First-principles data

We ran r²SCAN on alpha-MnAs and found that its formation energy is -0.45 eV atom⁻¹. Experiment gives MnAs (P63/mmc) a formation enthalpy of -57.7 kJ/mol (NiAs type, 298 K).

We ran B3LYP on the potassium niobium oxide KNb$_3$O$_8$ [Cmcm] and found that its a-axis lattice constant is 3.806 Å, its unit-cell parameter b is 21.667 Å and its c lattice constant is 9.072 Å. Experimentally, it has a = 3.799, b = 21.16, c = 8.903 Å (diffraction, on the paper's own axes).

We ran optB86b-vdW on rock-salt NbC [Fm-3m] and found that its formation energy is -0.64 eV atom⁻¹. Experimentally, it has a formation enthalpy of -140.6 kJ/mol, or -0.7286 eV/atom (face-centred cubic).

When RbPb2Br5 [I4/mcm] (on the r2SCAN+rVV10 structure) is calculated with CAM-B3LYP, the theoretical direct band gap is 6.60 eV. Experiment gives it an optical gap of 3.51 eV (tetragonal layered, powder, optical absorption spectroscopy).

When braunite Mn$_7$SiO$_{12}$ is calculated with r2SCAN+D4, the total magnetic moment per atom is 1.45 μB/atom.

We ran RPBE on the mercury fluoride HgF [I4/mmm] and found that its formation energy is -1.07 eV atom⁻¹. Measurements on it find a formation enthalpy of -485 kJ/mol for Hg2F2 (298 K).

When paraelectric SbSI [Pnma] is calculated with PBE (remark: of the electrons alone, at long wavelengths), the n is 2.87 and the birefringence magnitude is 1.03. As measured, SbSI (phase not stated) has a refractive index of 3.2 (middle principal value).

We ran r²SCAN on Tl$_6$SeI$_4$ [P4/mnc] and found that its c lattice constant is 9.845 Å. Measurements on it find a = 9.18, c = 9.68 Å.